Calculated properties

| Compound | Space group | System | Method | Calculated lowest direct bandgap [eV] | experimental value |
|---|---|---|---|---|---|
| RbNaMgO2 | C2/c, #15 | under 5 GPa | AM05 | 3.197 | - |
| CaZn3SeTe3 | R3m | - | HSEsol | 2.096 | - |
| CaSc2HfO6 | R-3, #148 | - | DSH | 8.142 | - |
| Mg2CdZn2O5 | I-4m2, #119 | - | optB86b-vdW | 1.139 | - |
| zincblende magnesium selenide | F-43m, #216 | strained +3.6% in shear between [001] and [110] | SCAN0 | 4.527 | unstrained MgSe (zinc blende, F-43m): band gap 4.05 eV (300 K) |
| KLiMgS2 | I-4m2 | - | HSE06 | 4.500 | - |
| B1 calcia | - | under 4 GPa | CAM-B3LYP | 9.003 | CaO (Fm-3m) at ambient pressure: smallest direct gap 7.08 eV (assigned to Γ though others put the least direct gap at X, at an unstated temperature) |
| CdY2PbO6 | R3, #146 | - | PBEsol | 1.557 | - |
| Cs2AgBiBr6 | Fm-3m | at 2 GPa | HSE06 | 3.243 | Cs2AgBiBr6 (Fm-3m): smallest direct gap 2.5 eV (film, optical absorption) |
| SrO3 | Aea2, #41 | - | HSE06 | 4.516 | - |
| monoclinic SiAs | C2/m | at 6 GPa | r2SCAN+D3(BJ) | 0.620 | SiAs (C2/m) at ambient pressure: band gap 1.45 eV (powder, diffuse reflectance) |
| Ca2SiGeO6 | Fm-3m, #225 | in the Sr2SiGeO6 lattice | HSE06 | 3.111 | - |
| ScAgSSe | Cm | - | HSE06 | 2.494 | - |
| MgZnGeS4 | I-4 | -2.4% uniaxial strain along [110] | HSE06 | 3.471 | - |
| chalcopyrite magnesium silicon arsenide | I-42d, #122 | under 2 GPa | B1WC | 1.808 | MgSiAs2 (I-42d) at ambient pressure: band gap 1.83 eV |
| K5AuSb2 | R-3m, #166 | - | LDA | 0.817 | - |